Calculated properties

HSE06 predicts that PbTcO<sub>4</sub>Cl (space group Pmn2<sub>1</sub>) has a theoretical least direct gap of 3.92 eV, a theoretical band gap with spin-orbit coupling of 3.61 eV and a theoretical least direct gap with spin-orbit coupling of 3.81 eV.
r2SCAN+U predicts that V<sub>3</sub>O<sub>4</sub>F<sub>2</sub> (space group P1) has a theoretical least direct gap of 0.26 eV.
HSE06 predicts that silver gallium telluride (space group P2<sub>1</sub>/c) has a theoretical least direct gap of 1.33 eV, a theoretical band gap with spin-orbit coupling of 1.14 eV and a theoretical least direct gap with spin-orbit coupling of 1.14 eV. In experiments on AgGaTe2 (I-42d), the band gap is 1.32 eV. In experiments on AgGaTe2 (chalcopyrite, I-42d), the band gap is 1.32 eV (298 K, direct).
HSE06 predicts that LiHgPO4 (space group P-421m) has a theoretical least direct gap of 4.37 eV, a theoretical band gap with spin-orbit coupling of 3.60 eV and a theoretical least direct gap with spin-orbit coupling of 4.30 eV.
r2SCAN+rVV10 predicts that C<sub>8</sub>H<sub>22</sub>Br<sub>2</sub>Si<sub>3</sub> (space group C2/c) has a theoretical least direct gap of 4.11 eV.
HSE06 gives K<sub>3</sub>CuF<sub>7</sub> (space group P4/mbm) a theoretical least direct gap of 0.65 eV.
r2SCAN+rVV10 predicts that LuH<sub>2</sub>Br (space group R-3m) has a theoretical least direct gap of 2.17 eV.
HSE06 gives C<sub>16</sub>H<sub>24</sub>N<sub>2</sub>NiO<sub>10</sub>S<sub>2</sub> (space group P-1) a theoretical least direct gap of 3.91 eV.
HSE06 gives Eu2SiO4(CO3) (space group P-1) a theoretical least direct gap of 2.93 eV.
HSE06 predicts that Eu3V2O3S4 (space group P63) has a theoretical least direct gap of 0.67 eV.
r2SCAN predicts that Yb<sub>3</sub>AgO<sub>6</sub> (space group P-1) has a theoretical least direct gap of 0.52 eV and a theoretical band gap with spin-orbit coupling of 0.29 eV.
HSE06 gives CaTiSn(PO<sub>4</sub>)<sub>3</sub> (space group R3c) a theoretical least direct gap of 2.52 eV and a theoretical band gap with spin-orbit coupling of 2.52 eV.
HSE06 gives RbBiSnS<sub>3</sub> (space group P2<sub>1</sub>/m) a theoretical least direct gap of 2.12 eV, a theoretical band gap with spin-orbit coupling of 1.50 eV and a theoretical least direct gap with spin-orbit coupling of 1.70 eV.
HSE06 gives PdPtS<sub>4</sub> (space group C2/m) a theoretical least direct gap of 1.52 eV, a theoretical band gap with spin-orbit coupling of 1.13 eV and a theoretical least direct gap with spin-orbit coupling of 1.53 eV.
HSE06 gives K<sub>2</sub>Cm<sub>2</sub>Ti<sub>3</sub>O<sub>10</sub> (space group I4/mmm) a theoretical least direct gap of 3.46 eV and a theoretical band gap with spin-orbit coupling of 3.25 eV.
HSE06 gives AgCrO<sub>2</sub>F<sub>2</sub> (space group P2<sub>1</sub>/m) a theoretical least direct gap of 1.90 eV.
HSE06 gives BeAl<sub>2</sub>SiN<sub>4</sub> (space group I-42m) a theoretical least direct gap of 4.69 eV and a theoretical band gap with spin-orbit coupling of 4.68 eV.
HSE06 predicts that rhodium trifluoride (space group Pnma) has a theoretical least direct gap of 3.07 eV and a theoretical band gap with spin-orbit coupling of 2.98 eV.
r2SCAN+U gives Na<sub>5</sub>Fe<sub>3</sub>F<sub>14</sub> (space group P2<sub>1</sub>/c) a theoretical least direct gap of 3.34 eV.
r2SCAN predicts that NaGeSbO<sub>5</sub> (space group Pna2<sub>1</sub>) has a theoretical least direct gap of 3.34 eV and a theoretical band gap with spin-orbit coupling of 3.34 eV.
HSE06 gives CaHf<sub>7</sub>O<sub>15</sub> (space group P-1) a theoretical least direct gap of 5.71 eV, a theoretical band gap with spin-orbit coupling of 5.69 eV and a theoretical least direct gap with spin-orbit coupling of 5.69 eV.
r2SCAN+U predicts that ZnNi<sub>2</sub>O<sub>4</sub> (space group P1) has a theoretical least direct gap of 0.27 eV.
HSE06 gives K<sub>2</sub>NpBr<sub>2</sub>Cl<sub>4</sub> (space group C2/m) a theoretical least direct gap of 3.41 eV.
HSE06 gives Ca3LaMn2Ir2O12 (space group P1) a theoretical least direct gap of 0.23 eV.
HSE06 predicts that PaPuGe2O8 (space group I-4m2) has a theoretical least direct gap of 1.91 eV.
HSE06 predicts that Fe(HF<sub>2</sub>)F<sub>2</sub> (space group C2/c) has a theoretical least direct gap of 5.21 eV.
HSE06 gives Rb<sub>3</sub>SrCe<sub>2</sub>O<sub>6</sub> (space group C2/m) a theoretical least direct gap of 0.58 eV.
HSE06 predicts that RbAuZrS<sub>3</sub> (space group P2<sub>1</sub>/m) has a theoretical least direct gap of 0.58 eV, a theoretical band gap with spin-orbit coupling of 0.62 eV and a theoretical least direct gap with spin-orbit coupling of 0.65 eV.
HSE06 gives CeCuS2 (space group P21/c) a theoretical least direct gap of 2.09 eV.
HSE06 gives C6H6NBr (space group P21/m) a theoretical least direct gap of 4.82 eV and a theoretical band gap with spin-orbit coupling of 4.78 eV.
HSE06 predicts that Tl2NpCl4F2 (space group C2/m) has a theoretical least direct gap of 3.54 eV.
HSE06 predicts that CsBi<sub>4</sub>F<sub>13</sub> (space group I-4) has a theoretical least direct gap of 6.69 eV, a theoretical band gap with spin-orbit coupling of 5.74 eV and a theoretical least direct gap with spin-orbit coupling of 5.94 eV.